DFT results

compound & symmetry & system & theory & remark & net magnetization [μB/atom] & experimental value \\
\hline
CoFe$_7$B$_4$ & Amm2, #38 & - & DFT-PBEsol & - & 1.02 & - \\
FePtAgCu & I$\bar{4}$m2, #119 & - & DFT-PBEsol & - & 0.84 & - \\
Ba4TiRu3O12 & R-3m & at 5 GPa & MS1 & - & 0.20 & - \\
BiAlRu3Y & P-6m2, hexagonal & - & HSEsol & - & 0.24 & - \\
Co$_3$NiAl$_2$ & Cm, #8 & (100) biaxial strain, ε$_∥$ = +1.6%, ε$_⊥$ = 0 & DFT-PBEsol & - & 0.46 & - \\
FeRuCo$_{16}$ & C2/m, #12 & - & DFT-r2SCAN & - & 1.88 & - \\
Mn$_2$V$_2$Cr$_3$Ru & Pmmm, #47 & - & rMS-RPBEl & doubtful & 0.28 & - \\
Au$_3$Ni$_4$ & C2/m, #12 & - & DFT (LDA) & - & 0.23 & - \\
RbCuAlF6 & P312 & - & rSCAN & - & 0.11 & - \\
Ti$_3$Ru$_4$Ni$_2$Al$_3$ & P$\bar{3}$m1, #164 & P$\bar{3}$m1 ordered phase, 33% dissimilar pairs & WC & - & 0.00 & - \\
Hf2Co6B & Fm-3m & -0.75% biaxial strain in the (001) plane & DFT-PBEsol & - & 0.19 & - \\
LiCoCl$_3$ & Cmc2$_1$, #36 & FM ordering & rev-vdW-DF2 & - & 0.60 & - \\
K$_2$BaIrO$_4$ & I$\bar{4}$m2, #119 & (001) biaxial strain, ε$_∥$ = +2%, ε$_⊥$ = 0 & AK13 & - & 0.00 & - \\
GdCuSi & P63/mmc & - & mBEEF & - & 2.37 & GdCuSi (AlB2 type, P6/mmm): saturation moment per atom = 2.3 μB \\
Mn$_5$NiCu$_4$ & P3m1, #156 & - & DFT-PBEsol & not the ground state; doubtful: the run may have ended in a false, metastable or unconverged electronic or spin state & 0.33 & - \\
NiAs-type CrTe & P6$_3$/mmc, #194 & - & PBEsol+SOC & - & 1.71 & saturation moment per atom = 1.065 μB (10 K, magnetisation against field) \\
FeCo$_6$Ga$_3$ & P2$_1$/m, #11 & -3% strain applied along the [100] axis & DFT-PBEsol & - & 0.91 & - \\
AmCl$_3$ & P6$_3$/m, #176 & - & MS-PBEl & - & 1.50 & - \\
Rb2Mn2Nb4O13 & C2/m & - & DFT-r2SCAN & - & 0.48 & - \\
LiMgPdSn-type MnFeCoGa & - & - & DFT-r2SCAN & - & 1.65 & saturation moment per atom = 0.8025 μB (5 K, SQUID magnetometry) \\
MnTe$_2$ & P$\bar{3}$m1, #164 & - & rev-vdW-DF2 & - & 0.94 & - \\
Ba3NiO4 & R-3c & +0.5% biaxial strain in the (0001) plane & DFT-HSE06 & - & 0.25 & - \\
VTiPtSe$_6$ & P3m1, #156 & same cell size and shape as VSnPtSe$_6$ & DFT (LDA) & - & 0.13 & - \\
Nb$_3$WCo$_2$Ge$_3$ & Amm2, #38 & - & HISS & - & 0.16 & - \\